TiSn2N4 [I-42d]
functional: SCAN
calculated smallest valence-to-conduction band gap at the same k-point: 1.616 eV

w-aluminum nitride, +3% biaxial strain in the (0001) plane, other dimensions held
functional: r2SCAN+D4
strain energy: 30.05 meV per atom
average in-plane normal stress (+ tensile, − compressive): 14.59 GPa

trigonal BSbO₄ [P3₁21, No. 152]
functional: DFT-PBEsol
calculated smallest valence-to-conduction band gap at the same k-point: 2.453 eV

tetragonal In₂NSb [P4̄m2, No. 115]
functional: PW91
remark: doubtful
mean density of states in a window of roughly ±0.2 eV centred on E_F: 0.430 states/eV per atom
average band velocity magnitude at E_F: 5.085 10⁵ m/s

tetragonal VNbC₂ [P4/mmm, No. 123], on the lattice of TaNbC2
functional: DFT-PBEsol
K_0: 218 GPa

trigonal Nb₂CN [P3m1, No. 156]
functional: PW91
mean density of states in a window of roughly ±0.4 eV centred on E_F: 0.395 states/eV per atom

In4Ga3AlN8 [Pm], +1.5% shear strain between [001] and [010]
functional: r2SCAN+D3(BJ)
calculated band gap: 0.73 eV

orthorhombic CaBi₂O₄ [Cmcm, No. 63]
functional: BLYP
remark: doubtful: it includes the strain energy of another functional's geometry
energy relative to the R3m phase: 64.22 meV per atom

monoclinic HfTa₃O₈ [C2/m, No. 12]
functional: PET-OMat-S (machine-learned potential)
lowest q = 0 optical phonon frequency ν_opt (minus sign if imaginary): -169.1 cm⁻¹

MoSe2, sheet
functional: HSE03
ionization potential (IP): 5.60 eV

hexagonal close-packed vanadium
functional: MACE-MPA-0 (machine-learned potential)
cell volume per atom: 13.6 A^3/atom
measured: V (Im-3m): volume = 13.85 Å³/atom (300 K, diffraction)

hexagonal LaCrGe₃ [P6₃/mmc, No. 194], -1.5% uniaxial strain along [11-20]
functional: DFT-PBE
cell volume per atom: 19.1 A^3/atom
measured: unstrained LaCrGe3 (P63/mmc): volume = 19.20 Å³/atom (295 K, diffraction)